- Ba3MgO (barium magnesium oxide) (space group #221), ε_biax = -2% in the (001) plane: SevenNet-0 (machine-learned potential) (remark: without LO-TO splitting) top zone-centre optical mode 173 cm-1
- Hf2N2S (space group #139): r2SCAN meta-GGA a-axis length 3.976 angstrom, lattice constant c 12.64 angstrom, D_calc 6.928 g/cm^3, mean nearest-neighbour distance 2.184 angstrom, S–neighbour distance averaged over the 2 closest atoms 2.385 angstrom
- NaYO2 (sodium yttrium oxide) (space group #194), -2% [11-20] uniaxial strain: DSH calculated bandgap 7.3 eV
- HRhO2 (space group #31): HSE06+D3(BJ) calculated minimum direct band gap 2.626 eV
- SrCr2C2 (space group I4/mmm), +0.5% biaxial strain in the (001) plane: HSE06 hybrid DFT N(E) within ~0.2 eV of EF 0.232 states/eV per atom, spin polarization near EF 2.27 %, maximum atom-resolved spin moment 2.280 μ_B, ΔE vs. the undeformed cell 0.675 meV atom⁻¹, avg. in-plane stress (+ = tension) 1.361 GPa
- Li2BaSnO4 (lithium barium tin oxide) (space group #121): DFT (PBEsol) effective mass of electrons 0.44 m0
- CsIBr2 (space group #194): SCAN hole conductivity effective mass (directional harmonic mean) 1.968 m0
- GaGeBi (space group #166): HSE06 hybrid DFT N(E) within ~0.2 eV of EF 0.094 states/eV per atom
- InGa2Al2P5 (indium gallium aluminum phosphide) (space group #119): r2SCAN meta-GGA effective mass of electrons 0.31 m0
- WOCl4 (space group #79), ε_biax = +0.5% in the (001) plane: rVV10 mean atomic volume 23 Å^3/atom; vs experiment: unstrained WOCl4 (I4): volume 23.94 Å³/atom (diffraction)
- intermetallic V2Ni4Al3Ga3 (space group #139): rVV10 mean atomic volume 13 Å^3/atom
- Ga2InN2As (space group #156): SOGGA formation energy -0.1 eV per atom